DFT results

triclinic PbCu(HF2)F4 (No. 2); r2SCAN; r2SCAN gap without the coupling 1.14 eV
cubic AlCr2Se4 (No. 227); r2SCAN; states at the Fermi level 0.35 per eV per atom
tetragonal FeNi6Ga (No. 123); r2SCAN; volume 11 Å³ per atom
orthorhombic strontium uranate (No. 57); HSE06; calculated least direct gap 4.04 eV; calculated band gap with spin-orbit coupling 3.47 eV; calculated least direct gap with spin-orbit coupling 3.47 eV
K2LaP2S7 (P21/c); r2SCAN+rVV10; formation energy -1.3 eV per atom
K5LiGe2O7 (P21/c); r2SCAN shifted to the HSE06 gap; refractive index at 589 nm (at 52° from a) 1.63; refractive index at 589 nm (along b) 1.64; refractive index at 589 nm (at 33° from c) 1.65
orthorhombic Ta7Nb5 (No. 65); r2SCAN; plasma frequency 7.31 eV; rms Fermi velocity 5.33 ×10⁵ m/s; resistivity times mean free path 5.19 ×10⁻¹⁶ Ω m²; lowest plasma frequency 6.37 eV; highest plasma frequency 7.87 eV; resistivity times mean free path along best axis 4.34 ×10⁻¹⁶ Ω m²
bismuthinite (bismuth sulfide); r2SCAN+rVV10; shear modulus 19.1 GPa; Young's modulus 48.7 GPa; Poisson ratio 0.28; density 6.81 g/cm³; hydrostatic bulk modulus 33.9 GPa; universal anisotropy index 2.0 [experiment: Young's modulus = 41.5 GPa, density = 6.8 g/cm³ (bismuthinite, specific gravity of mineral), bulk modulus = 36.6 GPa]